Calculated properties

We ran DFT-PBEsol on SnCdLi2S4 (space group I-42m) and found that its volume is 22.2 Å³/atom. Measurements on SnCdLi2S4 (Pmn21) find a volume of 22.48 Å³/atom (296 K, diffraction).
We ran DFT-PBE on natisite-type lithium titanium silicate (ε_biax = +1.5% in the (001) plane) and found that its calculated band gap is 3.37 eV.
When LiNbO3-type lithium tantalate (ε_biax = +2.25% in the (0001) plane) is calculated with DFT-PBEsol, the lowest optical phonon at the zone centre (negative if imaginary) is 131.3 cm⁻¹.
When alpha-gallium(III) oxide (space group R-3c) (-1.2% [11-20] uniaxial strain) is calculated with DFT-PBEsol, the calculated band gap is 2.75 eV. In the lab, unstrained Ga2O3 (α, corundum, R-3c) shows a band gap of 5.1 eV.
When Mo5WN6 (space group C2/m) is calculated with DFT (LDA), the density of states within about 0.4 eV of the Fermi level is 0.484 states/eV per atom.
When RbCo9Au5 (space group P63/mmc) is calculated with DFT-PBE, the net moment is 1.12 μB/atom.
We ran DFT (LDA) on GeSiO4 (space group P21) (at 8 GPa) and found that its calculated band gap is 4.35 eV.
When YTiO3 (space group P3m1) (at 5 GPa) is calculated with DFT (LDA), the density of states within about 0.2 eV of the Fermi level is 0.469 states/eV per atom, the spin polarisation near the Fermi level is 73.86 % and the largest spin moment on one atom is 0.941 μB. Experiment gives YTiO3 (Pnma) at ambient pressure an ordered moment of 0.77 μB (powder, for Ti, low temperature, neutron diffraction).
When Sc3BBi (space group Pm-3m) is calculated with DFT-PBE, the volume is 20.6 Å³/atom.
We ran DFT-r2SCAN on an ultrathin sheet of gallium(II) sulfide (GaS) and found that its calculated band gap is 2.94 eV.
When Na3Hg (space group Fm-3m) (at 1.5 GPa) is calculated with PET-OMat-S (machine-learned potential), the volume is 26.5 Å³/atom.
When AlSc4N5 (space group R-3m) (ε_biax = -1.2% in the (0001) plane) is calculated with DFT-PBEsol, the strain normal to the (0001) plane is 0.510 %.